Crystal, Space group, System, experiment, Theory, Volume [Å³ per atom]
Cr₂SrKRbO₈, "R3m, rhombohedral", +3% biaxial strain parallel to (0001), -, r2SCAN, 16.1
ZnAg₂SiS₄, "I4̄, tetragonal", -, -, r2SCAN, 20.8
Ni₂CoFe₅, "I4/mmm, tetragonal", -2% biaxial strain parallel to (001), -, MACE-MPA-0 (machine-learned potential), 11.4
BiAuSr, "P6₃/mmc, hexagonal", -, volume 28.80 Å³/atom (diffraction), PBEsol, 29.0
Zr₂TiN, "Immm, orthorhombic", -, -, PBEsol, 16.4
Mn₂MgGeO₆, "R3, rhombohedral", -, -, PBEsol, 9.8
Fe₅Mn₂Ti, "I4/mmm, tetragonal", -, -, SevenNet-l3i5 (machine-learned potential), 11.5
GaNaCs₂Br₆, "Fm3̄m, cubic", -, -, PET-MAD-S 1.6+D3(BJ) (machine-learned potential), 31.8